{"formula": "(110)-oriented CuV₂O₆ surface", "sg": "No. 2", "case": "film thickness 6.4 Å", "xc": "HSE06", "maximum site-projected spin moment [μB]": 0.752}
{"formula": "corundum-type V₂O₃", "xc": "PBEsol", "remark": "doubtful", "cell volume per atom [Å³ per atom]": 9.4, "experiment": "volume = 9.91 Å³/atom (diffraction)"}
{"formula": "NpOSe", "sg": "P4/nmm", "case": "S substituting for Se, 1 in 8", "xc": "PBEsol", "cell parameter a [Å]": 3.806, "cell length c [Å]": 6.857, "average of the 13 shortest interatomic distances from the doping site [Å]": 3.102, "volumetric strain based on volume per atom [%]": -0.898}
{"formula": "HfPt₂Se₄TeS", "sg": "No. 1", "xc": "SCAN+rVV10", "remark": "doubtful: it includes the strain energy of another functional's geometry", "E_form [eV per atom]": -0.76}